{"formula": "GaSc5N6", "sg": "P2/m", "xc": "PET-MAD-S 1.6 (machine-learned potential)", "volume per atom [Å³ per atom]": 11.0}
{"formula": "SnPbMg", "sg": "Fmmm", "xc": "r2SCAN+rVV10", "calculated energy band gap [eV]": 0.00}
{"formula": "monoclinic ZrO2", "sg": "P21/c", "case": "-3% isotropic strain within the (001) plane", "expt.": "unstrained ZrO2 (P21/c): volume = 11.88 Å³/atom (diffraction)", "xc": "PET-MAD-S 1.6+D3(BJ) (machine-learned potential)", "volume per atom [Å³ per atom]": 11.4}
{"formula": "ZrN", "sg": "P-6m2", "expt.": "ZrN (Fm-3m): formation enthalpy = -87 kcal/mol (298 K)", "xc": "SCAN", "remark": "doubtful: it includes the strain energy of another functional's geometry", "enthalpy of formation [eV atom⁻¹]": -1.60}
{"formula": "Zr6CN5", "sg": "C2/m", "xc": "DFT-PBEsol", "lattice parameter a [Å]": 5.604, "lattice constant b [Å]": 9.700, "unit-cell parameter c [Å]": 5.604, "calculated density [g/cc]": 7.275, "mean nearest-neighbour distance [Å]": 2.276, "angle β between the conventional lattice vectors a and c [°]": 109.4}
{"formula": "GeTe", "case": "two-dimensional crystal", "xc": "HSE06@PBE", "valence band maximum below the vacuum level [eV]": 4.10}
{"formula": "Ag4Ru", "sg": "P-1", "xc": "DFT-PBEsol", "remark": "not the ground state", "volume per atom [Å³ per atom]": 16.0}
{"formula": "hcp Ni", "sg": "P63/mmc", "expt.": "Ni (fcc, Fm-3m): saturation moment per atom = 0.6 μB", "xc": "DFT (LDA)", "net magnetic moment μ [Bohr magnetons per atom]": 0.59}
{"formula": "In2Fe3", "sg": "R-3m", "xc": "DFT-PBE", "enthalpy of formation [eV atom⁻¹]": 0.12}
{"formula": "ReWS3Te", "sg": "P3m1", "xc": "PBE+D3(BJ)", "calculated density [g/cc]": 8.645, "mean nearest-neighbour distance [Å]": 2.454, "lattice parameter a [Å]": 3.283, "unit-cell parameter c [Å]": 12.22, "average Re-site bond length (6 nearest neighbors) [Å]": 2.393}
{"formula": "SnPbSSe", "sg": "Pm", "case": "-2.25% uniaxial strain along [010], other dimensions held", "xc": "rev-vdW-DF2", "remark": "doubtful: the k-points may have missed a band edge, or a crossing of bands", "effective mass of electrons [m_e]": 0.21}
{"formula": "KB3C5", "sg": "Amm2", "xc": "DFT-PBEsol", "enthalpy of formation [eV atom⁻¹]": 0.16}